DFT results

Task: estimate the PBEsol result for HfScSi (#194).
Answer: unit-cell parameter a 4.662 angstrom and lattice parameter c 5.738 angstrom

Q: What does PBEsol give for a titanium substitutional on vanadium (Ti_{V}) in cobalt metavanadate (#12) (1 out of 6) (remark: doubtful: this method may have relaxed the cell to another structure than the given one)?
A: The unit-cell parameter a is 9.873 angstrom, the unit-cell parameter b is 3.230 angstrom, the lattice parameter c is 7.060 angstrom and the mean distance between the dopant and its 4 nearest neighbours is 1.844 angstrom.

Q: What does PBE give for Cu2Pd5 (#12)?
A: The minimum distance between any two atoms is 2.648 angstrom.

Task: estimate the PBE result for a neutral sulfur self-interstitial (S_{i}) in 2H-tungsten disulphide (#194) (S-rich limit, 24-atom supercell) (remark: doubtful: it includes the strain energy of another functional's geometry).
Answer: E_form 3.3 eV

Task: estimate the PBE result for a hafnium substitutional on tin (Hf_{Sn}) in SnCdS3 (#155) (1 out of 6) (remark: doubtful).
Answer: mean density of states in a window of roughly ±0.4 eV centred on EF 0.025 states/eV per atom

Q: What does PBEsol give for the (110) surface of YScInN3 (I4mm) (7.0 Å film)?
A: The mean distance to the closest neighbouring atom is 2.235 angstrom, the slab thickness d between the centres of the outermost atoms is 4.783 angstrom and the minimum distance between any two atoms is 2.148 angstrom.

Task: estimate the SevenNet-0 (machine-learned potential) result for the neutral oxygen vacancy (V_{O}) (next to 2 Ge and 1 Ti) in TiGeO4 (#65) (relative to the pure elements, supercell of 24 atoms).
Answer: E_form 4.3 eV

Q: What does PBEsol give for Co4ZrCaSi4 (#12)?
A: The unit-cell parameter a is 10.32 angstrom, the unit-cell parameter b is 3.783 angstrom, the lattice parameter c is 7.547 angstrom, the volumetric mass density is 5.798 g/cm^3, the mean distance to the closest neighbouring atom is 2.353 angstrom and the conventional unit cell angle β is 111.3 degrees.

Task: estimate the PBEsol result for the neutral nitrogen vacancy (V_{N}) (site 1 of 2) in Ta6CN2 (#149) (27 atoms per supercell).
Answer: mean density of states in a window of roughly ±0.4 eV centred on EF 0.448 states/eV per atom

Q: What does MEAM (force field) give for the (11-20) surface of Ni2Cu (P-3m1) (3.8 Å film)?
A: The surface energy σ is 1.7 J/m2.

Task: estimate the r2SCAN result for Ir2AgMn9N3 (#164) (remark: doubtful: it includes the strain energy of another functional's geometry).
Answer: enthalpy of formation -0.4 eV/atom

Task: estimate the EAM (force field) result for Ni2Pd (#164) (remark: without LO-TO splitting).
Answer: highest phonon wavenumber at q = 0 (without LO–TO splitting) 259 cm^-1

Q: What does PBE give for a (1 1 0) slab of zinc-blende SiGe (#216) (H-terminated 4.0 Å slab)?
A: The conduction band minimum below the vacuum level is 2.9 eV.

Task: estimate the PET-OMAD-S (machine-learned potential) result for GeSi3C3Sn (#6) (remark: doubtful: it relaxed to a cell whose proportions differ from the given one's by over 8%).
Answer: mean atomic volume 14 Å³/atom

Task: estimate the PBE result for a neutral gallium antisite on the arsenic site (Ga_{As}) in Ga3InP3As (#156) (32 atoms per supercell).
Answer: mean outward NN displacement Δr around the defect 0.016 angstrom and largest displacement magnitude among host-lattice atoms 0.067 angstrom

Q: What does r2SCAN+rVV10 give for KMgSb (P4/nmm)?
A: The calculated minimum direct energy gap is 1.697 eV.

Q: What does PBEsol give for Mg substituting for Ag (next to 8 Ag, 2 Au and 2 Sn) in AuAg9InSn (Pm) (1 in 18)?
A: The unit-cell parameter a is 5.814 angstrom, the unit-cell parameter b is 4.149 angstrom, the lattice parameter c is 9.176 angstrom, the mean distance between the dopant and its 12 nearest neighbours is 2.920 angstrom and the lattice volume change on a per-atom basis is 0.370 %.

Task: estimate the r2SCAN result for Zr substituting for Ti in NaTiO2 (R3m) (1 in 7).
Answer: unit-cell parameter a 2.989 angstrom, lattice parameter c 16.92 angstrom, mean distance between the dopant and its 6 nearest neighbours 2.111 angstrom and lattice volume change on a per-atom basis 3.086 %

Q: What does PBE give for GaInNAs (#156)?
A: The unit-cell parameter a is 3.714 angstrom, the lattice parameter c is 6.613 angstrom, the volumetric mass density is 5.750 g/cm^3, the mean distance to the closest neighbouring atom is 2.277 angstrom and the minimum distance between any two atoms is 2.187 angstrom.

Q: What does PBE give for a (11-20) slab of ZnMgO2 (#156) (8.2 Å thick film)?
A: The conduction band minimum below the vacuum level is 3.7 eV.

Q: What does PBE give for a (11-20) slab of PtSrAs (#194) (8.6 Å thick film)?
A: The surface energy σ is 0.8 J/m2.

Task: estimate the HSE06@PBE result for a two-dimensional structure of W2Se3Te (#12) (2 ML).
Answer: calculated minimum direct energy gap 1.723 eV

Task: estimate the MS2 result for a (10-10) thin film of sodium bismuthide (thickness: approx. 9 Å).
Answer: E_vac − EF 3.1 eV

Task: estimate the r2SCAN+D3(BJ) result for Nb substituting for Hf in Sr2HfTiO6 (I4/m) (1 in 4) (remark: doubtful: the moment doesn't fit the electron count, so bands are partly filled on this k-mesh).
Answer: total magnetization of the cell 0.556 Bohr magnetons and maximum atom-resolved spin moment 0.081 Bohr magnetons

Task: estimate the PBE result for the (111) surface of Cu2O (Pn-3m) (5.0 Å film).
Answer: VBM depth below vacuum 5.2 eV
Measurements on the (111) surface of Cu2O (Pn-3m) find an ionisation energy of 5.62 eV (cuprite, simple cubic, (111) face, 300 K, photoemission with 6 eV laser light).

Q: What does PBE give for an oxygen substitutional on fluorine (O_{F}) in potassium tetrafluoroaurate (#140) (1 out of 16)?
A: The substitution energy E_sub is 2.8 eV.

Q: What does PBE give for a (1 0 0) slab of ZrCoP2 (#129) (3.6 Å thick film)?
A: The mean density of states in a window of roughly ±0.2 eV centred on EF is 0.475 states/eV per atom.

Task: estimate the rVV10 result for a two-dimensional structure of WNbTe4 (#8) (thickness 1 layer).
Answer: cleaving energy 0.5 J/m2

Q: What does PBE give for a sheet of MoTe2?
A: The unit-cell parameter a is 3.455 angstrom, the unit-cell parameter b is 6.358 angstrom, the mean distance to the closest neighbouring atom is 2.741 angstrom, the thickness t measured between outermost atomic centres is 4.127 angstrom and the mean separation ⟨d⟩ between molybdenum and its 8 closest neighbors is 2.796 angstrom.

Task: estimate the PBEsol result for As substituting for Se (site 2 of 2) in Cd2SeS (P-4m2) (1 in 6) (remark: doubtful).
Answer: total magnetization of the cell 0.334 Bohr magnetons and maximum atom-resolved spin moment 0.085 Bohr magnetons

Task: estimate the PBE result for NbTa3As4O20 (#6).
Answer: mean separation ⟨d⟩ between tantalum and its 6 closest neighbors 1.981 angstrom and mean separation ⟨d⟩ between niobium and its 6 closest neighbors 1.979 angstrom

Task: estimate the MACE-MPA-0 (machine-learned potential) result for MoPI (#186) (remark: doubtful: it includes the strain energy of another functional's geometry).
Answer: enthalpy of formation 0.1 eV/atom